First-principles data

Q: What does HSE06 on r2SCAN geometries give for interstitial H (charge 0; as H on metal; nearest metals Zn at 1.7 Å, Zn at 1.8 Å, Zn at 2.1 Å, Ga at 3.3 Å and Ga at 3.5 Å) in amorphous Ga-Zn oxide (Ga:Zn = 2:1) (remark: not checked against measurements; a learned potential made the glass; this form is never the stable one in HSE06)?
A: The square root of the second central moment of the full EPR spectrum due to In, Ga and H hyperfine interactions is 9.4 mT, the rms width of the whole ESR spectrum from In, Ga and H hyperfine coupling with the dominant nucleus omitted is 0.9 mT and the normalized participation ratio of the spin density (~170-atom cell) is 0.033.

Task: estimate the PBEsol result for wurtzite-structure Al₀.₆₇Sc₀.₃₃N containing 8.33 at.% zinc and 8.33 at.% titanium relative to total cations (stress-free, one quasi-random Al24Sc16Ti4Zn4N48 cell, single domain) (remark: the same calculation in r2SCAN+rVV10 missed its lab check; functionals disagree widely).
Answer: film piezoelectric modulus d33,f under substrate clamping, along c 26.47 pm/V

Task: estimate the HISS result for near-interface oxygen vacancy in a-Al₂O₃/a-InGaZnO₄ (2.5 Å into the amorphous InGaZnO4 from interface 2) (remark: one site in one model; a metastable level in HSE06; a nearby site is lower; a lower state of another sort isn't counted; the same calculation in HSE06 missed its lab check).
Answer: +1/0 CTL referenced to the VBM of amorphous InGaZnO₄ 1.56 eV

Task: estimate the vdW-DF2 result for MgCp2 adsorbed on bare Co(0001) (coverage 1.19 per nm², intact) (remark: the same calculation in r2SCAN+rVV10 missed its lab check; partly dissociated, with a bond stretched by over 18%; at best metastable, as a reacted form is lower in r2SCAN+rVV10).
Answer: binding energy to the surface (negative if bound) -0.53 eV

Task: estimate the B2GP-PLYP-D3(BJ)//ωB97X-D3(BJ) result for the gas-phase ion-pair formation e⁻ + Nb(OEt)5 → Nb(OEt)4⁺ + OEt⁻ + e⁻ (remark: not checked against measurements).
Answer: 0 K thermochemical threshold energy 6.98 eV

Task: estimate the CCSD(T)//PBE0-D3(BJ) result for the gas-phase reaction PMe3 + NH3 → PMe2(NH2) + CH4 (remark: not checked against measurements; the barrier from the reactants' complex may be much higher).
Answer: ΔH‡ (298 K), one step, relative to separated reactants 289.7 kJ/mol

Q: What does HSE06 on r2SCAN geometries give for an O atom (bonded to 2 Ga and 1 Zn; 3.14 Å from the defect) at an O vacancy holding one H (charge +1; as H on metal; the missing O was bonded to 1 Ga and 2 Zn; nearest metals Zn at 1.8 Å, Zn at 2.6 Å, Ga at 3.5 Å, Zn at 3.6 Å and Zn at 3.6 Å) in amorphous InGaZnO4 (remark: such values missed their lab check; a learned potential made the glass; includes a lasting rearrangement of the glass)?
A: The ¹⁷O C_Q is 4.80 MHz.

Q: What does r2SCAN give for the F atom occupying a grain-boundary interstice in hcp Ru, asymmetric 70° boundary, (10 -6 -4 1)/(8 -6 -2 -9) (site ranked 1 of 79 from the most stable by a learned potential, 0.99 solute atoms per nm²) (remark: the solute changed the boundary's structure)?
A: The nearest-neighbour F–Ru spacing (minimum) is 2.14 Å, the Bader-analysis charge state of the fluorine solute (negative = electrons gained) is -0.72 e and the F solute Voronoi volume is 13.2 Å³.

Task: estimate the LDA result for polar orthorhombic (Pca21) ZrO2 with Ta on 3.12% of the cation sites and N on 1.56% of the anion sites (stress-free, one quasi-random Zr31TaO63N cell, single domain, axis 1 the long one and 3 along the polarization as counted from fluorite) (remark: not checked against measurements).
Answer: e33 -1.71 C/m2, e31 -1.28 C/m2, e32 -1.73 C/m2, e15 -0.21 C/m2 and e24 0.79 C/m2

Task: estimate the HSE06 ΔSCF on r2SCAN+rVV10 geometries result for a surface Hf atom (bonded to 6 O, and to Cl of the adsorbate; 1.6 Å below the adsorbate-free surface's top heavy atom; one of 2 alike) beside the adsorbed product of the step O-H* + TaCl5 → O-TaCl4* + HCl on hydroxylated monoclinic HfO₂(-111) surface (2.3 terminal OH/nm², 2.3 bridging OH/nm²) (coverage 0.76 per nm²) (remark: its lab check passed, but had no case like this; the product may have lower forms; less sure for a transition metal in a compound).
Answer: Hf 4f7/2 relative binding energy (substrate line set to zero) 0.25 eV

Task: estimate the r2SCAN result for an oxygen divacancy in wurtzite beryllium oxide (charge +2, atom: Be with 3 O at 1.59 to 2.06 Å and 1 Be at 2.25 Å, 1.4 Å from the defect) (remark: the vacancy's electrons may be shared out unevenly).
Answer: ground-state q_Bader(Be) 0.37 e and change in Be Bader charge relative to the perfect crystal -1.35 e

Q: What does HSE06 give for an interstitial Sc atom in diamond cubic silicon (charge 0, spin 3/2, about Td symmetry, nucleus: Si with 4 Si at 2.32 to 2.45 Å and 1 Sc at 2.51 Å, 2.51 Å from the atom with the most spin, mean of 4 alike) (remark: the ground state is unsure; sensitive to the k-mesh; the isotropic part lacks core polarization)?
A: The ²⁹Si a_iso is -19.5 MHz and the ²⁹Si anisotropic hyperfine parameter b (with A∥ = a + 2b) is -1.29 MHz.

Task: estimate the r2SCAN+rVV10 result for HfO₂ in the monoclinic P21/c phase with cation-site fractions of 12.5% Y and 6.25% Ce and a compensating O-site vacancy fraction of 3.12% (stress-free, one quasi-random Hf26Y4Ce2O62 cell).
Answer: effective coordination number of oxygen 3.3 and mean bond distance of O to its bonded neighbours 2.142 Å

Task: estimate the PBEsol result for Nb at the Σ5 (210)[001] symmetric tilt grain boundary in bcc Mo (one solute atom per 0.89 nm²) (remark: the same calculation in r2SCAN missed its lab check).
Answer: energy change on moving the solute from a substitutional site in bulk Mo to the most stable segregation site -0.20 eV

Q: What does harmonic transition-state theory on optB88-vdW//rev-vdW-DF2 give for (CH₃)₃CNH₂(ad) → (CH₃)₃CNH(ad) + H(ad) on β-Mo₂N(001) (Mo/N-terminated) (remark: the same calculation in rev-vdW-DF2 missed its lab check on barriers)?
A: The log10 of the forward rate coefficient in s⁻¹ at 200 °C is 3.2, the log10 of the forward rate coefficient in s⁻¹ at 300 °C is 4.9, the log10 of the forward rate coefficient in s⁻¹ at 400 °C is 6.1, the log₁₀(k_−1/s⁻¹), reverse step, per site with θ = 1 for each reacting adsorbate, T = 300 °C is 2.4 and the log10 of the reactive uptake coefficient per gas-surface collision at T = 300 °C is 0.0.

Task: estimate the r2SCAN on HSE06 geometries result for a Zn dopant on a Ga site in wurtzite gallium nitride (charge 0, spin 1/2, about Cs symmetry, nucleus: N with 3 Ga at 1.91 to 1.93 Å and 1 Zn at 1.99 Å, 3.32 Å from the atom with the most spin, mean of 2 alike) (remark: in a test radical the isotropic part was over 25% off the all-electron value).
Answer: ¹⁴N isotropic hyperfine coupling constant 3.31 MHz and axial part b of the ¹⁴N hyperfine interaction (A∥ = a_iso + 2b) 2.83 MHz

Q: What does binary-encounter-Bethe (BEB) theory on Hartree-Fock orbitals with an ωB97M-V threshold give for gaseous NbI2 (name: niobium diiodide) (remark: not checked against measurements; Hartree-Fock's electronic state may differ from DFT's)?
A: The peak total electron-impact ionisation cross-section is 15.3 Å² and the electron energy at the peak of the ionisation cross section is 56 eV.

Task: estimate the rev-vdW-DF2 result for SiH₃F adsorbed on the Si-terminated (112) surface of tetragonal WSi₂.
Answer: d_F–Si of the adsorbed species 1.61 Å and d_Si–H of the adsorbed species 1.49 Å

Task: estimate the transition-state theory on rev-vdW-DF2//r2SCAN+rVV10 result for the reaction O-H* + Hf(MeCp)2Me2 → O-Hf(MeCp)2Me* + CH4 (Hf(MeCp)2Me2 = dimethylbis(methylcyclopentadienyl)hafnium) on methylated amorphous SiO₂ with 2.8 × 10¹⁴ Si-CH₃/cm² and 1.4 × 10¹⁴ OH/cm² (SiOCH model) (1.45 nm² cell, gas at 10 Pa) (remark: this method missed its lab check on sticking probabilities; one patch of a glass that a learned potential made; the slab may have a lower form).
Answer: Arrhenius activation energy of the reaction from the adsorbed state at 250 °C 0.38 eV, log10 of the first-order rate constant for reaction of the adsorbed species, in s⁻¹, at 250 °C 7.6, log10 k_r (reverse reaction, k_r in s⁻¹) at 250 °C -12.1 and log10 of the fraction of impinging molecules that react at 250 °C -4.1

Q: What does RPBE//rev-vdW-DF2 give for the reaction Ti(N(CH3)2)2Cl* + AlH(CH3)2Cl* → Ti(N(CH3)2)2(CH3)Cl* + AlH(CH3)Cl* on Al-terminated Al3Ti(110)?
A: The barrier height from the separately adsorbed reactants is 1.18 eV.

Task: estimate the r2SCAN+rVV10 result for a free-standing (101) film of 6 cation layers cut from rutile (P42/mnm) SnO2 (with 1 NH3 taken up on each face per 27 Å² cell) (remark: not checked against measurements; sensitive to the arrangement of H; the k-mesh can miss a band edge).
Answer: ionization energy averaged over both surfaces 5.13 eV, electron affinity averaged over both surfaces 3.41 eV and calculated band-gap energy (counting any surface states) 1.7 eV

Task: estimate the r2SCAN result for MoP₂ (molybdenum diphosphide) (space group No. 36) (axes a < c < b).
Answer: a-axis length 3.162 Å, b 11.199 Å and c-axis lattice parameter 5.000 Å
Experimentally, it has a = 3.13, b = 11.12 Å (single crystal, single-crystal X-ray diffraction, on the paper's own axes).

Task: estimate the PBEsol + transition-state theory with r2SCAN vibrations result for a Ti vacancy in TiSi (titanium monosilicide) (space group No. 62) (remark: the same calculation in r2SCAN missed its lab check on diffusion in compounds).
Answer: log10 D_d ∥ a (defect diffusivity in cm²/s, T = 300 °C) -31.5

Q: What does r2SCAN+rVV10 give for HfO₂ with the monoclinic P21/c structure and 25% cationic substitution by Zr (stress-free, one quasi-random Hf24Zr8O64 cell)?
A: The mean q_B(Zr) is 2.68 e, the mean q_B(Hf) is 2.72 e and the mean q_B(O) is -1.36 e.